According to SevenNet-0 (machine-learned potential), GePb3Sn2 [Imm2, orthorhombic] (remark: doubtful: it relaxed to a cell whose proportions differ from the given one's by over 8%; without LO-TO splitting) has a highest zone-center phonon of 180 cm-1.
At the rigid-ion Morse (force field) level, CaO3Zn2 [P3m1, trigonal] (remark: without LO-TO splitting) shows a highest zone-center phonon of 705 cm-1.
At the Stillinger-Weber (force field) level, Cd6S2SeTe3 [Cm] (remark: without LO-TO splitting) shows a highest zone-center phonon of 354 cm-1.
According to MACE-MPA-0 (machine-learned potential), AlIn2PSb2 [P3m1, trigonal] (remark: without LO-TO splitting) has a highest zone-center phonon of 384 cm-1.
According to PET-OMAD-S (machine-learned potential), CuLiPd2 [Fm-3m, cubic] (in the unit cell of LiPd2Ge) (remark: without LO-TO splitting) has a highest zone-center phonon of 370 cm-1.
According to SevenNet-l3i5 (machine-learned potential), CdTe2Zn [P3m1, trigonal] (remark: without LO-TO splitting) has a highest zone-center phonon of 158 cm-1.
At the r2SCAN level, AlInO6Zn3 [R3m, rhombohedral] (remark: without LO-TO splitting) shows a highest zone-center phonon of 697 cm-1.
According to MACE-MPA-0 (machine-learned potential), Al3O6Sc [R3, rhombohedral] (remark: without LO-TO splitting) has a highest zone-center phonon of 704 cm-1.
At the MACE-MPA-0 (machine-learned potential) level, C2SiZr [P3m1, trigonal] ((0001) in-plane biaxial strain of +1%) (remark: without LO-TO splitting) shows a highest zone-center phonon of 690 cm-1.
According to PBEsol+D3(BJ), 3C-gallium phosphide (+3% shear, axes [110] and [001]) (remark: without LO-TO splitting) has a highest zone-center phonon of 380 cm-1. Experimentally, unstrained GaP (zinc blende, F-43m) has a highest zone-centre phonon of 367 cm⁻¹ (Raman spectroscopy).
At the PBEsol level, Mg4SeTe3 [P-4m2, tetragonal] ((100) in-plane biaxial strain of -0.75%) (remark: without LO-TO splitting) shows a highest zone-center phonon of 292 cm-1.
According to PBEsol, BaO6SnZr2 [Pmm2, orthorhombic] (remark: without LO-TO splitting) has a highest zone-center phonon of 697 cm-1.
According to PET-MAD-S 1.6 (machine-learned potential), zinc silicon nitride [P3m1, trigonal] ((11-20) in-plane biaxial strain of +2%) (remark: without LO-TO splitting) has a highest zone-center phonon of 994 cm-1.
According to PET-MAD-S 1.6+D3(BJ) (machine-learned potential), Al2BNP2 [P3m1, trigonal] (remark: without LO-TO splitting) has a highest zone-center phonon of 853 cm-1.
According to revPBE, O3SiSn [Pm-3m, cubic] (remark: without LO-TO splitting) has a highest zone-center phonon of 549 cm-1.
According to PBE, wurtzite ZnO [P63mc] (+1% uniaxial strain along [0001]) (remark: without LO-TO splitting) has a highest zone-center phonon of 508 cm-1. Measurements on unstrained ZnO (P63mc) find a highest zone-centre phonon of 551.7 cm⁻¹ (single crystal, 10 K, inelastic neutron scattering).
At the SevenNet-l3i5 (machine-learned potential) level, a sheet of LiGaCl4 (remark: without LO-TO splitting) shows a highest zone-center phonon of 364 cm-1.
At the PBE level, Mn3RhN [Pm-3m] (at 6 GPa) (remark: without LO-TO splitting) shows a highest zone-center phonon of 587 cm-1.
At the PET-OMat-S (machine-learned potential) level, NbSi4Ti3 [Pmmm, orthorhombic] (remark: without LO-TO splitting) shows a highest zone-center phonon of 380 cm-1.
According to LDA, AlNaSSe [R3m, rhombohedral] (in the unit cell of AgAlSSe) (remark: without LO-TO splitting) has a highest zone-center phonon of 601 cm-1.
At the PBE level, AlInO3 [R-3c, rhombohedral] (remark: without LO-TO splitting) shows a highest zone-center phonon of 678 cm-1.
At the PBEsol level, thallium chloride [Cmcm, orthorhombic] ((100) in-plane biaxial strain of -0.5%) (remark: without LO-TO splitting) shows a highest zone-center phonon of 114 cm-1.
At the SevenNet-l3i5 (machine-learned potential) level, I2KTl [P-3m1, trigonal] (remark: without LO-TO splitting) shows a highest zone-center phonon of 100 cm-1.
According to PBE, rock-salt thallium bromide [Fm-3m, cubic] (remark: without LO-TO splitting) has a highest zone-center phonon of 46 cm-1. As measured, TlBr (Pm-3m) has a zone-centre TO phonon of 43 cm⁻¹ (table mostly at 300 K).